First-principles data

Q: What does PET-OMAD-S+D3(BJ) (machine-learned potential) give for SnC7 (P-43m)?
A: The empirically estimated Vickers hardness is 29.96 GPa, the longitudinal wave velocity of the polycrystalline aggregate is 10.13 km s⁻¹, the transverse elastic wave velocity in the polycrystal is 6.085 km s⁻¹ and the Debye temperature (elastic) is 1008 K.

Q: What does WC give for MgTi11Si8 (P4/m) (-0.8% (001) biaxial strain)?
A: The density of states within about 0.4 eV of the Fermi energy is 0.750 states/eV per atom.

Task: estimate the r²SCAN result for Rb3As5O9 (P31m) (constrained to the Cs3As5O9 lattice).
Answer: CBM effective mass 0.66 m₀

Task: estimate the revPBE result for GaAlAs2 (P3m1).
Answer: isotropic shear modulus μ (Hill approximation) 38.22 GPa, polycrystalline Young's modulus (Hill) 95.01 GPa, stiffness matrix element C11 117.8 GPa, stiffness matrix element C12 39.55 GPa and stiffness matrix element C13 26.40 GPa

Task: estimate the PBE result for PdS2 (P-3m1) (remark: doubtful: it includes the strain energy of another functional's geometry).
Answer: E_form -0.18 eV/atom
Experiment gives PdS2 (Pbca) a formation enthalpy of -78 kJ/mol (give or take 0.044, at 298 K).

Task: estimate the r²SCAN result for kagome FeSn (P6/mmm) (remark: not the ground state).
Answer: magnetization M 1.20 Bohr magnetons per atom

Q: What does PET-OMAD-S (machine-learned potential) give for NaCl?
A: The mean atomic volume is 22.1 Å³/atom.
Measurements on it find a volume of 22.42 Å³/atom (295 K, diffraction).

Q: What does PBEsol give for normal spinel Mg2TiO4 (under an applied pressure of 2.5 GPa)?
A: The mean atomic volume is 10.3 Å³/atom.

Task: estimate the PBE result for MnSiO4 (Cmmm) (+0.5% (001) biaxial strain).
Answer: lattice parameter a 6.194 Å, unit-cell edge length b 6.216 Å, c lattice constant 2.748 Å, density ρ 4.615 g/cm^3, mean nearest-neighbour distance 1.818 Å and distance from manganese to the closest atom in its first coordination shell 1.872 Å

Task: estimate the PET-OMat-S (machine-learned potential) result for NbW2C2N (P3m1).
Answer: isotropic shear modulus μ (Hill approximation) 240.2 GPa, polycrystalline Young's modulus (Hill) 586.9 GPa, stiffness matrix element C11 656.3 GPa, stiffness matrix element C12 198.0 GPa, stiffness matrix element C13 160.7 GPa and stiffness matrix element C33 823.9 GPa

Task: estimate the r²SCAN result for Li4NiHg2Sn (R3m) (+0.8% strain applied along the [0001] axis).
Answer: mean atomic volume 16.5 Å³/atom

Q: What does PBEsol give for α-CsSnI3 (+0.8% strain applied along the [001] axis)?
A: The E(ε) − E(0) is 0.363 meV/atom and the σ (uniaxial, tension positive) is 0.338 GPa.

Task: estimate the PBEsol result for MgPbN2 (R-3m) (remark: doubtful: the gap is so narrow that the bands may be inverted).
Answer: CBM effective mass 0.08 m₀

Q: What does PBE give for NaCr4Bi12 (Immm)?
A: The magnetization M is 0.00 Bohr magnetons per atom.

Task: estimate the HSE06@PBE result for Na2SrGeS4 (I-42m) (+3% uniaxial strain along [001], other dimensions held).
Answer: calculated direct gap Eg,dir 3.599 eV
When unstrained Na2SrGeS4 (R3c) is measured, the band gap is 3.8 eV (powder, optical absorption edge).

Task: estimate the PBE result for Bi2VAsO8 (I-4) (-0.8% (110) biaxial strain) (remark: doubtful).
Answer: harmonic mean of the directional hole effective masses 1.216 m₀

Q: What does SevenNet-l3i5 (machine-learned potential) give for HfZr4O10 (I4/m) (+1% biaxial strain in the (100) plane)?
A: The mean atomic volume is 11.4 Å³/atom.

Task: estimate the PBEsol result for Ni2PCl (P3m1).
Answer: calculated Eg 0.00 eV

Task: estimate the r²SCAN result for ordered W0.75Mo0.25Ge0.25Si1.75 (Amm2) (-1.5% (010) biaxial strain).
Answer: density of states within about 0.4 eV of the Fermi energy 0.101 states/eV per atom, E(ε) − E(0) 10.57 meV/atom and average in-plane stress (tensile positive) -8.546 GPa

Task: estimate the PET-OMAD-S (machine-learned potential) result for ordered In0.6Ga0.4As0.4Sb0.6 (R3m).
Answer: isotropic shear modulus μ (Hill approximation) 21.64 GPa, polycrystalline Young's modulus (Hill) 56.27 GPa, stiffness matrix element C11 74.55 GPa, stiffness matrix element C12 30.70 GPa, stiffness matrix element C13 29.87 GPa and stiffness matrix element C33 93.95 GPa

Q: What does PBE+D3 give for ordered In0.5Al0.5P (P-4m2)?
A: The calculated direct gap Eg,dir is 1.800 eV.
As measured, In0.5Al0.5P (alloy, F-43m) has a smallest direct gap of 2.61 eV (film, 6e+17 carriers per cm³, p-type cladding layer in laser structure, photoreflectance).

Q: What does PBE give for TiO2 (Pnma)?
A: The static εr is 14.5.
In the lab, TiO2 (rutile, P42/mnm) shows a static permittivity of 96 (293 K, 1 kHz to 100 MHz).

Q: What does PBE give for ordered CoSn0.5Si0.5 (Imm2) (-1% (100) biaxial strain)?
A: The density of states within about 0.4 eV of the Fermi energy is 0.645 states/eV per atom, the E(ε) − E(0) is 2.828 meV/atom and the average in-plane stress (tensile positive) is -3.042 GPa.

Task: estimate the LDA result for YPt5 (P6/mmm).
Answer: mean atomic volume 17.4 Å³/atom